DFT results

MoSSe (space group P6̄m2) by PBE+rVV10L → V/N 19.4 Å³ per atom
NiAg₉Al₂ (space group P3̄m1), under 2.5 GPa by rev-vdW-DF2 → V/N 16.4 Å³ per atom
GaInAsSb (space group C2/m) by GGA-PBE → V/N 24.3 Å³ per atom
Ruddlesden–Popper Li₂SrNb₂O₇ (space group Cmcm), under biaxial strain of -1.5% in the (001) plane by PET-OMat-S (machine-learned potential) → V/N 12.0 Å³ per atom [expt.: unstrained Li2SrNb2O7 (Cmcm): volume 11.74 Å³/atom (diffraction)]
La₂Pt₃Pd₃ (space group P4̄m2), under biaxial strain of -1% in the (100) plane by GGA-PBEsol → V/N 18.1 Å³ per atom
VO₂(B), under 3 GPa by GGA-PBE → V/N 11.3 Å³ per atom [expt.: VO2 (C2/m) at ambient pressure: volume 11.42 Å³/atom (diffraction)]
rhodochrosite (MnCO3) (space group R-3c) by MACE-MPA-0 (machine-learned potential) → V/N 11.0 Å³ per atom [expt.: volume 10.28 Å³/atom (diffraction)]
Mo₆PtAl (space group P4̄m2) by SevenNet-0 (machine-learned potential) → V/N 15.6 Å³ per atom
BaGa₂H₂ (space group P3̄m1), -1.5% uniaxial strain parallel to [0001] by PET-MAD-S 1.6 (machine-learned potential) → V/N 17.4 Å³ per atom [expt.: unstrained BaGa2H2 (P-3m1): volume 17.40 Å³/atom (diffraction)]
GeSiO4 (space group Cmmm), +2% uniaxial strain along [010] by optB88-vdW → V/N 9.0 Å³ per atom
InTe (space group Pm3̄m) by r²SCAN → V/N 28.7 Å³ per atom [expt.: InTe (Fm-3m): volume 29.22 Å³/atom (diffraction)]
CuGaZn (space group Pmmm) by GGA-PBEsol → V/N 15.7 Å³ per atom
Ba4CuCrO6 (space group Cmcm) by PBE+U → V/N 18.5 Å³ per atom
Ti₂HfCN₂ (space group P3m1) by vdW-DF2 → V/N 11.3 Å³ per atom
D023 HfAl₃, under 5 GPa by r²SCAN → V/N 16.2 Å³ per atom
ordered PbS₀.₅Te₀.₅ (space group Pmm2), under biaxial strain of +3% in the (100) plane by r²SCAN → V/N 33.2 Å³ per atom
Mg₃Al₂N₄ (space group C2/c), -3% uniaxial strain parallel to [001] by PET-MAD-S 1.6 (machine-learned potential) → V/N 10.7 Å³ per atom
Cu₂Ti₃TeP₆O₂₄ (space group R3), under biaxial strain of -3% in the (0001) plane by r²SCAN → V/N 12.3 Å³ per atom
AgPd2AuIn2 (space group P3m1), +1.6% biaxial strain in the (11-20) plane by PET-OMAD-S (machine-learned potential) → V/N 17.3 Å³ per atom
BaCd2P2 (space group P-3m1), +1.6% biaxial strain in the (0001) plane by PET-OMat-S (machine-learned potential) → V/N 26.8 Å³ per atom
rhombohedral AgBiSe₂ by vdW-DF-cx → V/N 24.6 Å³ per atom [expt.: volume 24.77 Å³/atom (diffraction)]
GeBiGaSe₄ (space group I4̄m2), under 2 GPa by SevenNet-l3i5 (machine-learned potential) → V/N 24.6 Å³ per atom
PtAu (space group P4/mmm) by GGA-PBEsol → V/N 16.0 Å³ per atom
NiAl2 (space group P-3m1), -2.4% uniaxial strain along [0001] by rev-vdW-DF2 → V/N 13.6 Å³ per atom